Computed values

HSE06 run on hexagonal Be3N2, biaxially strained by -1.5% in the (0001) plane finished: calculated smallest valence-to-conduction band gap at the same k-point = 6.220 eV, harmonic average of the effective mass of holes over crystal directions = 0.751 m_e, strain-induced change in total energy = 6.188 meV/atom, mean in-plane stress σ∥ (positive = tensile) = -9.901 GPa; vs observed: Be3N2 (Ia-3): band gap 3.8 eV (film, ellipsometry)
HSE06 run on SnGe3Se3Te (Amm2), biaxially strained by -1% in the (100) plane finished: calculated smallest valence-to-conduction band gap at the same k-point = 0.491 eV, median ħω of optical transitions = 2.179 eV, strain-induced change in total energy = 1.669 meV/atom, mean in-plane stress σ∥ (positive = tensile) = -0.996 GPa
HSEsol run on Sr3Cu2Zn2As4 (P-3m1) finished: calculated smallest valence-to-conduction band gap at the same k-point = 0.469 eV
r2SCAN run on CsTlCu2Cl4 (I222) finished: calculated smallest valence-to-conduction band gap at the same k-point = 3.192 eV
revM06 run on GaAl5P5As (P3m1) finished: calculated smallest valence-to-conduction band gap at the same k-point = 4.125 eV
LDA run on Pb3SSe2 (P-3m1), biaxially strained by +1.5% in the (0001) plane finished: calculated smallest valence-to-conduction band gap at the same k-point = 0.308 eV
SOGGA11-X run on orthorhombic CsPbBr3 (Pnma), -0.8% uniaxial strain along [010] finished: calculated smallest valence-to-conduction band gap at the same k-point = 5.426 eV, median ħω of optical transitions = 9.027 eV
HSE06 run on Sr2BaPBi (P4/mmm) finished: calculated smallest valence-to-conduction band gap at the same k-point = 0.234 eV
evGW0@r2SCAN run on Cs2Hg2Br2I3Cl (Pm), uniaxially strained by +1.6% along [001] (remark: doubtful: the cell may not be fully relaxed) finished: calculated smallest valence-to-conduction band gap at the same k-point = 4.294 eV
HSE06 run on Cd3ZnSSe3 (P3m1), uniaxially strained by +0.75% along [1-100] finished: calculated smallest valence-to-conduction band gap at the same k-point = 1.552 eV, strain-induced change in total energy = 0.162 meV/atom, uniaxial stress (tension positive) = 0.340 GPa
HSE06 run on CaSbO3 (R-3), shear strain of +1.5% between the [11-20] and [0001] directions finished: calculated smallest valence-to-conduction band gap at the same k-point = 3.102 eV, median ħω of optical transitions = 7.975 eV, strain-induced change in total energy = 0.581 meV/atom, tangential stress = 0.898 GPa
MGGAC run on AgAuZnSiS4 (I-4) finished: calculated smallest valence-to-conduction band gap at the same k-point = 1.785 eV